Crystal & Space group & Case & Theory & Result & experiment \\
\hline
LiYS2 & R-3m & - & DD-r²SCANH with spin-orbit coupling & computed band gap 3.4 eV & - \\
Li3Ti3V5Co8Si8 & R3m & - & r²SCAN & formation energy -0.6 eV per atom & - \\
TiMoCo2Si2 & Pmn21 & (120)-oriented surface & r²SCAN & adsorption energy of whole N2 in r2SCAN -1.11 eV & - \\
LaRuGe & Pnma & - & r²SCAN & shear modulus 43 GPa; Young's modulus 114 GPa & - \\
PdBe & Pnma & - & r²SCAN, harmonic & lowest optical phonon at Γ (negative if imaginary) by r2SCAN 127 cm⁻¹; highest phonon at Γ without the LO shift by r2SCAN 573 cm⁻¹; lowest phonon among the waves that double the cell (negative if imaginary) by r2SCAN 80 cm⁻¹; most imaginary phonon (negative, or 0 if there is none) by r2SCAN 0 cm⁻¹; top of the phonon spectrum by r2SCAN 630 cm⁻¹; mean phonon frequency by r2SCAN 298 cm⁻¹ & - \\
GaAl3Te6 & P1 & - & r²SCAN+rVV10 & shear modulus 19 GPa; Young's modulus 47 GPa & - \\
Zr7SiAs6 & R-3 & (12-32)-oriented surface & r²SCAN & surface energy 0.8 J/m² & - \\
YHfZrO5Cl & P21/c & - & r²SCAN+rVV10 & net magnetic moment 0.0 μB per atom & - \\
NaMgP & P4/nmm & - & HSE06 & net magnetic moment 0.0 μB per atom & - \\
KPb12MoS14 & P1 & - & r²SCAN+rVV10 & volume 26 Å³ per atom & - \\
Ba9Sb2Te6 & P-31m & - & r²SCAN+rVV10 & net magnetic moment 0.0 μB per atom & - \\
Mg3CdS4 & Pmn21 & (210)-oriented surface & r²SCAN+rVV10 & surface energy 0.7 J/m² & - \\
GaSn2Bi & I-42d & - & r²SCAN+rVV10 & density 6.44 g/cm³; energy above competing phases 52 meV/atom; cohesive energy 3.08 eV/atom; states at Fermi level 0.09 per eV per atom & - \\
Li2GaBS4 & I-4 & - & HSE06 & volume 17 Å³ per atom & - \\
KSi3As3 & Pbam & - & HSE06 & computed band gap 2.0 eV & - \\
Y3ScAl4O12 & Pm & (121)-oriented surface & r²SCAN & surface energy 1.7 J/m² & - \\
zirconium silicon telluride & P4/nmm & - & r²SCAN & density 5.87 g/cm³; energy above competing phases -36 meV/atom; cohesive energy 5.10 eV/atom; states at Fermi level 0.23 per eV per atom & density 6.309 g/cm³ (tetragonal, X-ray density from lattice parameters) \\
CaZn2MnN16H32Cl8 & P2/m & - & r²SCAN+rVV10 & volume 10 Å³ per atom & - \\
Sr6Ca2As2Te5 & R-3m & - & r²SCAN+rVV10 & shear modulus 23 GPa; Young's modulus 58 GPa & - \\
GdLuO3 & Pnma & - & a search for hops corrected in HSE06 (with a learned potential, which alone relaxed some or all structures) & migration barrier for interstitial H along the easiest path, by HSE06 0.56 eV & - \\
CuAl2PN4 & I-42m & - & an optimally tuned hybrid (PBE-based, with a spin-orbit correction) & computed excess of the least direct gap over the band gap, by the optimally tuned hybrid 1.08 eV & - \\
Ag15GaAl16Se24S8 & P1 & ISPIN = 1 & r²SCANh & formation energy -0.8 eV per atom & - \\
bixbyite aluminum(III) oxide & Ia-3 & (111)-oriented surface & r²SCAN & surface energy 1.2 J/m² & Al2O3 (phase not stated): mean surface energy 0.905 J/m² (polycrystal) \\
Y7As3Se6 & C2/m & - & r²SCAN & volume 26 Å³ per atom & - \\
RuAsTe & P21/c & - & r²SCAN+rVV10 & net magnetic moment 0.0 μB per atom & - \\
RuIr3Te8 & P-3m1 & - & r²SCAN & density 9.39 g/cm³; energy above competing phases 107 meV/atom; cohesive energy 4.07 eV/atom; states at Fermi level 0.73 per eV per atom & - \\
Zn2In2O5 & R3m & neutral vacancy on the O sublattice & HSE06 & change of the net moment by a vacancy 0.00 μB & - \\
EuRhAsF & P4/nmm & - & r²SCAN & bulk modulus 82 GPa & - \\
Ir5Ge2B & I4/mcm & - & r²SCAN & net magnetic moment 0.0 μB per atom & - \\
CaY4Sb4Te & P4/nmm & - & r²SCAN & net magnetic moment 0.0 μB per atom & - \\
NaAlTe2 & R3 & - & r²SCAN+rVV10 & net magnetic moment 0.0 μB per atom & - \\
rutile TiO2 & P42/mnm & - & r²SCAN+rVV10 & volume 10 Å³ per atom & volume 10.39 Å³/atom (diffraction) \\